First-principles data

| formula | symmetry | case | theory | remark | result | measured |
|---|---|---|---|---|---|---|
| a-P₀.₉Ta₀.₁O₂.₅ deposited on InP | - | - | r2SCAN with hybrid band edges | a learned potential made the glass; this method failed its lab check | band offset CBM(P₀.₉Ta₀.₁O₂.₅) − CBM(InP) 4.157 eV; band offset VBM(InP) − VBM(P₀.₉Ta₀.₁O₂.₅) 2.921 eV | - |
| MgS/ZnₓCd₁₋ₓS (x = 0.625) heterojunction, strained to ZnSe (001) | - | - | HSE06+SOC | - | band offset CBM(Zn₀.₆₂₅Cd₀.₃₇₅S) − CBM(MgS) -0.848 eV; band offset VBM(MgS) − VBM(Zn₀.₆₂₅Cd₀.₃₇₅S) -1.057 eV; theoretical bandgap of MgS 4.539 eV; theoretical bandgap of Zn₀.₆₂₅Cd₀.₃₇₅S 2.634 eV | - |
| hexagonal NiAs (101̄0)/hexagonal MoC (101̄0) | - | - | r2SCAN+rVV10 | - | ideal work of separation 2.40 J m-2; minimum distance across the interface d_min 1.87 angstrom; ΔΦ (NiAs relative to MoC) -0.29 eV | - |
| monolayer BiOI on Fe(110) | - | - | r2SCAN+rVV10 with HSE06 band edges | this method failed a lab check: a barrier's change between two contacts, against spectra | barrier height Φ_Bp 2.643 eV | - |
| cubic ScAl₃ (100)/chalcopyrite CaGeN₂ (100) | - | - | r2SCAN+rVV10 | this method failed a lab check: work of separation | ideal work of separation 2.67 J m-2 | - |
| Pnma Ni2Si(101) on Pbcn Mo2C(010) | - | - | r2SCAN+rVV10 | - | ideal work of separation 4.44 J m-2; minimum distance across the interface d_min 1.89 angstrom; ΔΦ (Ni₂Si relative to Mo₂C) 0.57 eV | - |
| cubic Ta₃Al₂C (110)/cubic ZnSe (110) | - | - | r2SCAN+rVV10 | - | minimum distance across the interface d_min 2.50 angstrom; interfacial dipole energy -0.30 eV | - |
| LaSi2 on In2AsP(001) | - | - | r2SCAN with HSE06 band edges | this method failed a lab check: a barrier's change between two contacts on one III–V crystal; this method failed a lab check: a barrier's change between two nitrides or other such compounds on Si or Ge | barrier height Φ_Bn -0.43 eV; barrier height Φ_Bp 1.18 eV | - |
| Bi in place of Si at the interface of WSi2(110) on Si(001) | - | 1.12×10¹⁴ per cm² | DFT-r2SCAN | the reference site may not be converged; an idealized interface; this method failed its lab check | energy of segregation from the silicon interior to the interface -0.93 eV; segregation energy from bulk WSi₂ -3.76 eV; solute partitioning energy from silicon into WSi₂ 2.83 eV | - |
| tetragonal ZrO₂ (001)/tetragonal Ba₃SiO₅ (001) heterojunction | - | - | r2SCAN+rVV10 with HSE06 band edges | - | band offset VBM(ZrO₂) − VBM(Ba₃SiO₅) -2.41 eV; band offset CBM(ZrO₂) − CBM(Ba₃SiO₅) -1.65 eV | - |
| rhombohedral Sb (011̄5)/L10 MnPt (110) | - | - | r2SCAN+rVV10 | - | ideal work of separation 1.86 J m-2; minimum distance across the interface d_min 2.63 angstrom; ΔΦ (Sb relative to MnPt) -0.39 eV | - |
| Nb3Pt on InAlP2(110) | - | - | r2SCAN with HSE06 band edges | this method failed its lab check | barrier height Φ_Bn 0.98 eV; barrier height Φ_Bp 1.25 eV | - |
| C15 NdMg₂ (110)/chalcopyrite ZnSnSb₂ (110) | - | - | r2SCAN+rVV10 | this method failed a lab check: work of separation | ideal work of separation 1.90 J m-2 | - |
| antiperovskite Ti₃AlN (100)/cubic RuAl (100) | - | - | r2SCAN+rVV10 | - | ideal work of separation 7.48 J m-2; minimum distance across the interface d_min 2.50 angstrom; ΔΦ (Ti₃AlN relative to RuAl) -0.63 eV | - |
| monoclinic TaSb₂ (101̄)/tetragonal SrS₂ (100) | - | - | r2SCAN+rVV10 | - | minimum distance across the interface d_min 2.54 angstrom; interfacial dipole energy 0.56 eV | - |
| Ga2AsP | P-4m2 | - | dielectric-dependent hybrid r2SCAN | - | electronic band gap calculated with SOC 1.87 eV | Ga2AsP (alloy, F-43m): band gap = 2.0 eV (300 K) |